Computed values

| Crystal | Symmetry | Case | Theory | Remark | Theoretical band gap [eV] | lab value |
|---|---|---|---|---|---|---|
| AsClMgZn | - | atomically thin sheet, -0.5% biaxial strain in its plane | DFT-PBE | - | 0.73 | - |
| Si2N2O | Cmc21 | -1% biaxial strain in the (010) plane | DFT-r2SCAN | - | 5.79 | - |
| CaFe2S4 | I4_1/amd, tetragonal | at 3 GPa | DFT-PBE | - | 0.00 | - |
| WS2 | - | sheet, +0.5% biaxial strain in its plane | GLLB-SC | - | 2.50 | - |
| marcasite-type P2Ru | - | +3% biaxial strain in the (100) plane | GW (G0W0@LDA) | - | 0.80 | unstrained P2Ru (Pnnm): optical gap 0.8 eV (300 K, direct) |
| BIn2LaO6 | R32, rhombohedral | on the lattice of LaGa2BO6 | DFT-HSE06 | - | 2.38 | - |
| Ge2Si | C2/m, monoclinic | - | DFT-PBE | - | 0.45 | - |
| MoSSe | P-6m2 | -2.4% biaxial strain in the (0001) plane, other dimensions held | GW (G0W0@PBE) | doubtful | 1.15 | MoSSe (Janus 1H monolayer, P3m1): optical gap 1.75 eV (monolayer, 77 K, photoluminescence) |
| Sn3PbO4 | R3m | at 1 GPa | DFT-r2SCAN | - | 1.30 | - |
| ordered CdSe0.25Te0.75 | P3m1, trigonal | - | SCAN | - | 0.67 | - |
| ordered Hg0.5Zn0.5S0.5Se0.5 | R3m, rhombohedral | - | HSE06@PBE | - | 1.21 | - |
| ordered MgBr1.5I0.5 | P3m1, trigonal | +3% uniaxial strain along [11-20], other dimensions held | PBE+D3 | - | 2.97 | - |